Calculated properties

Q: What does AM05 give for Sr2CuInO3S (P4/nmm)?
A: The hole mass (harmonic mean over directions) is 0.910 m_e.

Task: estimate the B3LYP result for CaH4S2Br2 (C2/m) (remark: without LO-TO splitting).
Answer: highest zone-center phonon 2653 cm⁻¹

Q: What does HSE give for ScPdP (F-43m) (in the unit cell of ScPdAs)?
A: The computed band gap is 0.91 eV.

Q: What does optB88-vdW give for YZn2Al (R-3m)?
A: The volume is 19.7 Å³ per atom.

Q: What does HSE give for LiNbOsSn (F-43m)?
A: The computed smallest direct gap is 1.920 eV.

Task: estimate the GW (G0W0@HSE06) result for InGa2Al2P5 (Cm).
Answer: computed smallest direct gap 2.467 eV

Task: estimate the rigid-ion Morse (force field) result for Ba2Er2O5 (C2/m) ((010)-plane biaxial strain: +0.75%).
Answer: energy relative to the unstrained cell 0.885 meV/atom and mean in-plane stress, positive in tension 1.095 GPa

Task: estimate the SCAN result for TeSe2 (P4_12_12).
Answer: computed band gap 0.71 eV

Q: What does GGA-PBEsol give for PtSb2 (Pnnm)?
A: The formation energy is -0.47 eV per atom.
In experiments on PtSb2 (Pa-3), the formation enthalpy is -159.6 kJ/mol (powder, high-temperature direct synthesis calorimetry).

Task: estimate the PET-MAD-S 1.6+D3(BJ) (machine-learned potential) result for CdGaAlSTe3 (P1).
Answer: elastic Debye temperature 209.0 K

Q: What does HISS give for TiCuAl2 (P4/mmm)?
A: The elastic Debye temperature is 557.8 K.

Q: What does HSEsol give for In4HgSeTe2 (P2/m) (at 1 GPa)?
A: The volume is 26.5 Å³ per atom.

Q: What does HSE12s give for Cs2Hg3Ti2S8 (P-1)?
A: The computed band gap is 2.90 eV.

Q: What does r²SCAN give for tetragonal HfO2?
A: The volume is 11.1 Å³ per atom.
As measured, HfO2 (P21/c) has a volume of 11.53 Å³/atom (diffraction).

Q: What does PET-OMat-S (machine-learned potential) give for PtSiGe (Pmn2_1)?
A: The volume is 17.3 Å³ per atom.

Q: What does r²SCAN give for In5Ga2Sb3As4 (R3m) (-3.6% uniaxial strain along [0001])?
A: The mean transverse strain is 0.902 %.

Q: What does GGA-PBEsol give for SrRhZn (Imma)?
A: The bulk modulus is 81 GPa.

Q: What does rVV10 give for CuC2N3 (Cmcm) ((001)-plane biaxial strain: -1%) (remark: doubtful: two programs disagree under rVV10)?
A: The lowest optical phonon at the zone centre (negative if imaginary) is 10.29 cm⁻¹.

Q: What does PET-OMat-S (machine-learned potential) give for Ga2AlIn2As5 (R3m) (in the unit cell of Ga2AlIn2Sb5) (remark: without LO-TO splitting)?
A: The highest zone-center phonon is 274 cm⁻¹.

Task: estimate the rMS-RPBEl result for Sr2Au (I4/mmm).
Answer: mean Fermi velocity 4.727 10⁵ m/s

Q: What does HSE give for LiScNiSi (F-43m) (+1.2% biaxial strain in the (001) plane)?
A: The computed smallest direct gap is 1.313 eV, the energy relative to the unstrained cell is 2.541 meV/atom and the mean in-plane stress, positive in tension is 2.552 GPa.

Q: What does HSE give for MgZn3W4O16 (P2)?
A: The computed smallest direct gap is 4.551 eV.

Task: estimate the SevenNet-l3i5 (machine-learned potential) result for HgCd4SeTe4 (R3m) (-0.75% biaxial strain in the (0001) plane) (remark: without LO-TO splitting).
Answer: highest zone-center phonon 166 cm⁻¹

Q: What does r²SCAN+rVV10 give for Ga3Al4P3As4 (R3m) (remark: doubtful)?
A: The electron effective mass is 0.35 electron masses.